[r2SCAN+rVV10] RuIr2O7 in #18: volume = 10.4 Å³ per atom
[DFT (r2SCAN)] Sc3InN4 in #221: volume = 11.7 Å³ per atom
[hybrid DFT (HSE06)] CrTiO4 in #9: volume = 9.7 Å³ per atom
[DFT (r2SCAN)] TbCrO3 in Pnma: volume = 11.0 Å³ per atom
[r2SCAN+rVV10] PbSnS2 in R-3m: volume = 25.2 Å³ per atom
[DFT (r2SCAN)] BaC8 in #65, spin polarization neglected: volume = 12.4 Å³ per atom
[DFT (r2SCAN)] MoAgSi2 in #12: volume = 14.7 Å³ per atom
[r2SCAN+rVV10] HgBe3O4 in I-42m: volume = 8.9 Å³ per atom
[DFT (r2SCAN)] Zr2Ir3Pt3 in #99: volume = 15.8 Å³ per atom
[r2SCAN+U] Zn3FeO4 in #29: volume = 12.0 Å³ per atom
[r2SCAN+rVV10] Ga2AlSbTe6 in #12: volume = 32.5 Å³ per atom
[DFT (r2SCAN)] GaHf2O4 in #2: volume = 12.8 Å³ per atom
[r2SCAN+U+rVV10] CuBO3 in #51: volume = 8.9 Å³ per atom
[DFT (r2SCAN)] Rh(NO2)3 in #148: volume = 11.4 Å³ per atom
[r2SCAN+U+rVV10] MnNH·NH3 in P21/c: volume = 9.3 Å³ per atom [observed: MnH4N2 (I41/acd): volume 9.42 Å³/atom (diffraction)]
[r2SCAN+rVV10] Hf4MnCo3 in #229: volume = 15.6 Å³ per atom
[DFT (r2SCAN)] Ca3Ga3As4 in P-3m1: volume = 23.3 Å³ per atom
[DFT (r2SCAN)] V2Fe4BeSi in R-3m: volume = 10.4 Å³ per atom
[r2SCAN+U] CoWO3(BO3) in P21/m: volume = 14.1 Å³ per atom
[r2SCAN+rVV10] Si2O3NH in #122: volume = 16.6 Å³ per atom
[DFT (r2SCAN)] Cs4GeO3(NH2)2 in #14: volume = 19.0 Å³ per atom
[DFT (r2SCAN)] ScTiPt2 in #123: volume = 16.8 Å³ per atom
[DFT (r2SCAN)] La3Ag3Al2 in #47: volume = 25.3 Å³ per atom
[r2SCAN+rVV10] NaAsSe2 in Pc: volume = 25.7 Å³ per atom [observed: NaAsSe2 (Pbca): volume 26.13 Å³/atom (diffraction)]
[r2SCAN+U] ZrV2O6 in #41: volume = 10.2 Å³ per atom
[DFT (r2SCAN)] CoGaGe in #166: volume = 14.6 Å³ per atom
[DFT (r2SCAN)] Ba3Sb2P4 in P21: volume = 31.2 Å³ per atom
[DFT (r2SCAN)] BaGa2GeTe5 in #5: volume = 34.6 Å³ per atom
[DFT (r2SCAN)] CaCu in #11, spin polarization neglected: volume = 24.6 Å³ per atom
[r2SCAN+rVV10] In9C20F18 in #1: volume = 13.5 Å³ per atom
[DFT (r2SCAN)] Ag2GaBO4 in P1: volume = 12.3 Å³ per atom
[DFT (r2SCAN)] ZrCo2Ag in #143: volume = 14.9 Å³ per atom